DFT results

- SrCo3Ga2 (P6/mmm), no spin: r2SCAN V/N 15 Å3/atom
- (SOCl2)(PO2Cl3) (P1, no. 1): r2SCAN+D4 V/N 23 Å3/atom
- Rb2I3Br3 (Pmc21): r2SCAN+rVV10 V/N 38 Å3/atom
- Cu4Mn7O16 (C2/m): r2SCAN V/N 10 Å3/atom
- BAsO4 (C2221): HSE06 V/N 11 Å3/atom [lab value: BAsO4 (P3121): volume 10.25 Å³/atom (diffraction)]
- Eu2O2(SO4) (C2/c, no. 15): r2SCAN V/N 12 Å3/atom [lab value: volume 12.36 Å³/atom (diffraction)]
- K6Co4O11 (C2/m, no. 12): r2SCAN+U V/N 18 Å3/atom
- BaMn3S4 (P2, no. 3): r2SCAN V/N 25 Å3/atom
- LaScF6 (Fm-3m, no. 225): r2SCAN V/N 21 Å3/atom
- GeAs2Te4 (R-3m, no. 166): PBE V/N 29 Å3/atom
- Cs2Co2O5 (Cccm, no. 66): r2SCAN V/N 20 Å3/atom
- Cs2WF6 (C2/m, no. 12): PBE V/N 21 Å3/atom
- ZrTaSi (I4/mmm, no. 139): PBE V/N 18 Å3/atom
- Ti5Te3 (P63/mcm): PBE V/N 19 Å3/atom
- santarosaite (CuB2O4): r2SCAN V/N 9 Å3/atom [lab value: volume 8.82 Å³/atom (diffraction)]
- CsLiWO4 (F-43m): r2SCAN V/N 21 Å3/atom
- TiRe3B2 (Fmm2, no. 42): r2SCAN V/N 12 Å3/atom
- Li2V3F8 (R-3m, no. 166): r2SCAN+rVV10 V/N 12 Å3/atom
- Ta3Mn8Al5 (I4/mmm): r2SCAN V/N 15 Å3/atom
- KFe2F6 (Imma, no. 74): r2SCAN+U V/N 15 Å3/atom
- La2Ru2I (P-6m2, no. 187): r2SCAN+rVV10 V/N 29 Å3/atom
- K2TaNbSe6 (Cm, no. 8): r2SCAN+rVV10 V/N 27 Å3/atom
- Be5O2N2 (P6_3/mmc, no. 194): PBE V/N 7 Å3/atom
- BaBeO2 (Fd-3m, no. 227): HSE06 V/N 13 Å3/atom